Simulation summary

rhombohedral ordered InTe0.5S0.5 [R-3m, No. 166], under 2 GPa by DFT (PBEsol) -> volume 24.3 Å³/atom
InGaO3 [R32], -1% biaxial strain in the (0001) plane by DFT (PBEsol) -> volume 11.1 Å³/atom; vs measured: unstrained InGaO3 (P63/mmc): volume 11.42 Å³/atom (diffraction)
ScIn3Al2N6 [Cm] by DFT (PBEsol) -> lattice parameter a 12.41 angstrom, lattice constant b 3.367 angstrom, lattice constant c 8.027 angstrom, mass density 5.416 g/cc, average nearest-neighbor distance 1.987 angstrom, conventional-cell β 105.3 °
tetragonal CaO2TeTi [P4/mmm, No. 123] by DFT (PBE) -> formation enthalpy -1.93 eV per atom
alpha-GeS by optB88-vdW (remark: doubtful: it includes the strain energy of another functional's geometry) -> total energy with respect to the NaCl-type structure -51.01 meV atom⁻¹
rhombohedral C2NbSi [R3m, No. 160] by DFT (PBEsol) -> near-Fermi-level density of states (DOS, window half-width ≈ 0.2 eV) 0.465 states/eV per atom, Fermi velocity averaged over the Fermi surface 3.423 10⁵ m/s
orthorhombic Ga3N4Y [Amm2, No. 38] by DFT (PBE) -> directionally averaged hole effective mass (harmonic mean) 1.306 m0
orthorhombic Ag2Mg [Cmcm, No. 63] by EAM (force field) -> lowest optical-branch frequency at the BZ center (negative for an imaginary mode) 65.02 1/cm
trigonal ordered W0.5Mo0.5Te2 [P3m1, No. 156] by rev-vdW-DF2 -> mass density 8.608 g/cc, average nearest-neighbor distance 2.734 angstrom, lattice parameter a 3.535 angstrom, lattice constant c 56.34 angstrom
Ni2SO [P4/mmm] by CHGNet 0.3.0 (machine-learned potential) -> volume 11.5 Å³/atom
trigonal MoSeTe3W [P3m1, No. 156], -0.75% (0001) biaxial strain by rev-vdW-DF2 -> lattice parameter a 3.451 angstrom, lattice constant c 13.86 angstrom, mass density 8.614 g/cc, average nearest-neighbor distance 2.670 angstrom, shortest center-to-vertex distance in the Te coordination polyhedron 2.723 angstrom, longest Te–neighbour distance in the first coordination sphere 2.727 angstrom
high-pressure clinoenstatite (MgO3Si) by DFT (PBEsol) -> mass density 3.293 g/cc, average nearest-neighbor distance 1.707 angstrom, lattice parameter a 9.389 angstrom, lattice constant b 8.824 angstrom, lattice constant c 5.000 angstrom, conventional-cell β 102.1 °; vs measured: MgO3Si (phase not stated): density 3.16 g/cm³
α-Ti [P63/mmc], -2.4% biaxial strain in the (10-10) plane by DFT (PBE) -> near-Fermi-level density of states (DOS, window half-width ≈ 0.2 eV) 1.091 states/eV per atom, Fermi velocity averaged over the Fermi surface 2.605 10⁵ m/s
Na2AgBi3S6 [C2/m], -0.5% biaxial strain in the (001) plane by PET-MAD-S 1.6 (machine-learned potential) -> volume 23.3 Å³/atom
rhombohedral BrMn2P [R3m, No. 160] by DFT-LDA -> magnetic moment per atom 0.52 μ_B/atom
orthorhombic AlGa2P2Sb [Imm2, No. 44] by DFT (PBEsol) -> volume 22.8 Å³/atom
trigonal ordered CdSe0.75Te0.25 [P3m1, No. 156], +1.5% uniaxial deformation along [0001] by DFT (PBEsol) (remark: without LO-TO splitting) -> highest optical phonon frequency at Γ 190 1/cm
BaSrO2 [R-3m], -3.6% biaxial strain in the (11-20) plane by rigid-ion Morse (force field) -> volume 18.0 Å³/atom
orthorhombic O6Pb2TiZr [Pmm2, No. 25] by DFT (PBEsol) -> mean high-frequency relative permittivity 6.536, mean long-wavelength refractive index 2.557; vs measured: PbZr0.5Ti0.5O3 (alloy, P4mm): refractive index 2.54 (film, ellipsometry at 633 nm); PbZr0.5Ti0.5O3 (perovskite, P4mm): electronic permittivity 5.64 (film, spectroscopic ellipsometry)
w-BN [P63mc], +1% biaxial strain in the (10-10) plane by GFN1-xTB (tight binding) -> volume 6.0 Å³/atom; vs measured: unstrained BN (F-43m): volume 5.91 Å³/atom (diffraction)
4H-BaRuO3 [P63/mmc], +1.5% biaxial strain in the (0001) plane by DFT (PBEsol) -> energy difference ΔE with respect to the unstrained lattice 4.304 meV atom⁻¹, mean biaxial stress (tension positive) 3.563 GPa
orthorhombic Cs2Pt3S2Se2 [Fmm2, No. 42], -1.5% uniaxial deformation along [100] by DFT-LDA -> theoretical lowest direct bandgap 1.465 eV
tetragonal LuNbO6Sr2 [P4/mmm, No. 123] by DFT-LDA -> volume 13.6 Å³/atom
tetragonal CaMg2Pb [P4/mmm, No. 123] by PET-MAD-S 1.6 (machine-learned potential) -> elastic modulus C11 26.45 GPa, elastic modulus C12 40.08 GPa, elastic modulus C13 26.84 GPa, elastic modulus C33 47.54 GPa, elastic modulus C44 9.24 GPa